Co2C (space group Pnnm) by r2SCAN meta-GGA → length of lattice vector a 4.329 Å, cell length b 4.323 Å, c 2.859 Å, mass density 8.062 g/cm³, mean nearest-neighbor separation 1.885 Å, average bond length from C to its 6 closest atoms 1.887 Å; vs experiment: a = 4.447, b = 4.371, c = 2.897 Å (X-ray powder diffraction, on the paper's own axes), density = 7.76 g/cm³
SrGe2I6, V_I^× center (next to 3 Ge) in a sheet, supercell size: 27 atoms by r2SCAN meta-GGA → computed widest band gap in the vicinity of the Fermi level 1.282 eV, computed E_LUMO − E_HOMO 0.404 eV
Ti6RuAlC4 (space group P-6m2), Ru_Ti^× center (site 1 of 3), 48-atom simulation cell, with respect to the elemental phases by HSE06 hybrid DFT (remark: doubtful: it includes the strain energy of another functional's geometry) → E_f 1.32 eV
RbKPtTe2 (space group Imm2), Na substituting for Rb, 1 in 8 by PET-OMat-S (machine-learned potential) → ΔE_sub 0.44 eV
Ni3InSn5 (space group P6/mmm) by DFT (PBEsol) (remark: doubtful: it relaxed to a cell whose proportions differ from the given one's by over 8%) → average DOS within approximately ±0.4 eV of the Fermi level 0.601 states/eV per atom
Hf3ZrP4 (space group P3m1), Hf_Zr^× center, 32-atom simulation cell, with respect to the elemental phases by vdW-DF-cx (remark: doubtful: it includes the strain energy of another functional's geometry) → E_f 0.27 eV
Hg7ZnTe8 (space group Amm2), V_Te^× center (site 4 of 5), 32-atom simulation cell, with respect to the elemental phases by HSE06 hybrid DFT (remark: doubtful: it includes the strain energy of another functional's geometry) → E_f 1.66 eV
BaGaAlTe4, (100) film, approximately 8 Å thick, indexed in the ordered unit cell, with S on the outermost Te sites by TASK → E_vac − E_VBM 5.70 eV